ordered ScMn2Si0.5Ge0.5C (#38), +2.25% shear, axes [100] and [001]
functional: DFT (r2SCAN)
density of states within about 0.2 eV of the Fermi level: 0.410 states/eV per atom
spin polarisation near the Fermi level: -13.88 %
largest spin moment on one atom: 1.881 μB
energy relative to the unstrained cell: 1.533 meV/atom
shear stress: 1.665 GPa

ordered PbHf0.5Ti0.5O3 (#123)
functional: DFT (r2SCAN)
remark: doubtful
mean electron effective mass: 0.80 electron masses

ordered AlP0.2Sb0.8 (#82), external pressure of 4.5 GPa
functional: optB88-vdW
computed band gap: 1.21 eV

Cs2CuNiCl6 (P-3m1), on the lattice of Rb2CuNiCl6
functional: hybrid DFT (HSE06)
largest spin moment on one atom: 1.642 μB

CdPb3SSe3 (#71), Imm2 ordering, 42% unlike pairs
functional: MS2
remark: doubtful: the gap is so narrow that the bands may be inverted
mean electron effective mass: 0.26 electron masses

CsRbAgSb (#11)
functional: hybrid DFT (HSE06)
remark: doubtful
hole mass (harmonic mean over directions): 2.074 m_e

C4HN5 (#14), uniaxially strained by +1.5% along [100], zero transverse strain
functional: r²SCAN+D3(BJ)
hole mass (harmonic mean over directions): 6.081 m_e

Si2H2Cl4 (#14), external pressure of 1 GPa
functional: SevenNet-0+D3(BJ) (machine-learned potential)
remark: without LO-TO splitting
highest zone-center phonon frequency: 2072 cm⁻¹

Ga5B2N5P2 (#160), fixed Al5B2N5P2 cell
functional: rev-vdW-DF2
density of states within about 0.4 eV of the Fermi level: 0.248 states/eV per atom

LiAgMoO4 (#82)
functional: mBEEF
remark: doubtful
mean electron effective mass: 1.09 electron masses

wurtzite InP (P63mc)
functional: DFT (r2SCAN)
mean electron effective mass: 0.08 electron masses
experiment: InP (P63mc): electron mass 0.078 m_e (nanostructure, along c, magneto-photoluminescence up to 29 T)

Ag3Zn6Ga2BO12 (#23), (010)-plane biaxial strain: +1.5%
functional: DFT (r2SCAN)
longest distance from Zn to its first shell of neighbours: 2.018 Å
strain normal to the (010) plane: -2.602 %

Na2LiSbSe4 (#82)
functional: DD-r²SCANH
computed smallest direct gap: 3.099 eV
median energy of the optical transitions: 6.640 eV

UNi2Ge2 (I4/mmm), +3% biaxial strain in the (100) plane, other dimensions held
functional: PET-OMat-S (machine-learned potential)
energy relative to the unstrained cell: 23.31 meV/atom
mean in-plane stress, positive in tension: 7.245 GPa

K2Li2HfSe4 (#12)
functional: DFT-PBEsol
remark: doubtful
static dielectric constant: 23.1

ordered CaPb2Se1.5S1.5 (#10)
functional: hybrid DFT (HSE06)
computed band gap: 1.53 eV

C16H11BrO (P1)
functional: PBEsol0
computed band gap: 3.83 eV

TaWNb2Si4P4 (I4mm)
functional: PBEsol+DMFT
computed band gap: 0.00 eV

Ti2IrSi2 (#127)
functional: optB88-vdW
formation energy: -0.84 eV per atom

IrCu4Ag (#156), +1% uniaxial deformation along [11-20]
functional: AM05
remark: doubtful: the average over energy may be far from the value at the Fermi level itself, and can even change the other way
density of states within about 0.2 eV of the Fermi level: 0.536 states/eV per atom

Ni5SnS2 (#139), fixed Ni5GeS2 cell
functional: r²SCAN+rVV10
computed band gap: 0.00 eV

SrCuV2F11 (#87)
functional: PBE+U
net magnetic moment: 0.13 μB per atom

Rb3Cs3Cd6AsP5 (#157)
functional: SCAN0
computed band gap: 1.60 eV

Au6In2Sn (C2/m)
functional: DFT (LDA)
density of states within about 0.2 eV of the Fermi level: 0.308 states/eV per atom

IrCo3 (#44)
functional: DFT (r2SCAN)
net magnetic moment: 1.49 μB per atom

Ti3Nb (#59)
functional: TM
density of states within about 0.2 eV of the Fermi level: 1.273 states/eV per atom

Mn2GeSe4 (I-42m), -2.4% uniaxial strain along [001]
functional: DFT-PBEsol
computed band gap: 0.73 eV

Sc2CoGaGe (C2/m), -3% uniaxial strain along [100]
functional: DFT-PBEsol
density of states within about 0.2 eV of the Fermi level: 0.667 states/eV per atom
energy relative to the unstrained cell: 7.025 meV/atom
uniaxial stress, positive in tension: -4.567 GPa

Zr5Cu3 (P4/mmm), +0.5% biaxial strain in the (001) plane
functional: DFT (r2SCAN)
lattice constant a: 3.225 Å
lattice constant c: 14.51 Å
density: 7.117 g/cm³
mean distance to the nearest neighbour: 2.845 Å
shortest distance from Zr to its first shell of neighbours: 2.818 Å
longest distance from Zr to its first shell of neighbours: 3.448 Å

Ga2Al2NAs3 (P-4m2), +2.25% biaxial strain in the (001) plane
functional: DFT (r2SCAN)
volume: 19.9 Å³ per atom

La3In3ZrTe8 (#166)
functional: DFT-PBEsol
shear modulus (Hill average): 18.78 GPa
Young's modulus (Hill average): 45.39 GPa
elastic constant C11: 49.53 GPa
elastic constant C12: 10.92 GPa
elastic constant C13: 16.77 GPa
elastic constant C33: 45.89 GPa

KGaTe2 (#66)
functional: hybrid DFT (HSE06)
computed band gap: 1.77 eV